r²SCAN predicts that rhombohedral NbTa2TiC4 [R3m] has an a-axis lattice constant of 3.142 Å and a lattice parameter c of 30.73 Å.
r²SCAN gives rhombohedral ordered In0.5Ga0.5P0.25As0.75 [R3m] an a-axis lattice constant of 4.128 Å and a lattice parameter c of 40.55 Å.
GGA-PBE predicts that orthorhombic CdPb3S4 [Pmmm] has an a-axis lattice constant of 4.140 Å, a b-axis length of 5.926 Å and a lattice parameter c of 8.331 Å.
GGA-PBEsol gives orthorhombic Zn2HgBeTe4 [Pmm2] an a-axis lattice constant of 4.262 Å, a b-axis length of 4.269 Å and a lattice parameter c of 12.28 Å.
GGA-PBEsol predicts that a Zr_Hf center in trigonal Nb2HfCN2 [P-3m1] (1 in 4) has an a-axis lattice constant of 3.145 Å, a lattice parameter c of 7.709 Å, a mean dopant-site bond length (CN = 6) of 2.250 Å and a change in cell volume per atom of 0.220 %.
GGA-PBEsol predicts that P substituting for O (6-fold site) in hexagonal La2O3 [P-3m1] (under +1.5% of biaxial strain in the (0001) plane, 1 in 18) has an a-axis lattice constant of 3.963 Å, a lattice parameter c of 6.151 Å, a mean dopant-site bond length (CN = 6) of 2.910 Å and a change in cell volume per atom of 3.541 %.
GGA-PBEsol gives tetragonal Pt2Si an a-axis lattice constant of 3.928 Å and a lattice parameter c of 5.951 Å. Experimentally, it has a = 3.948, c = 5.963 Å (diffraction).
GGA-PBEsol gives half-Heusler NiTiSi an a-axis lattice constant of 5.516 Å, a ρ of 5.328 g/cm^3, an avg. NN distance rNN of 2.389 Å and a shortest interatomic distance of 2.389 Å.
GGA-PBEsol gives rhombohedral ZnCuSe2 [R3m] an a-axis lattice constant of 3.892 Å, a lattice parameter c of 19.25 Å, a ρ of 5.660 g/cm^3, an avg. NN distance rNN of 2.381 Å and a shortest interatomic distance of 2.362 Å.
r²SCAN gives NaCl-type CaSe an a-axis lattice constant of 5.943 Å. When it is measured, a = 5.92 Å (cF8).
r²SCAN gives tetragonal ordered Hf0.75Zr0.25N [P4/mmm] an a-axis lattice constant of 3.203 Å and a lattice parameter c of 9.069 Å.
GGA-PBEsol predicts that triclinic SiCO4 [P1] has an a-axis lattice constant of 4.418 Å, a b-axis length of 6.116 Å and a lattice parameter c of 6.178 Å.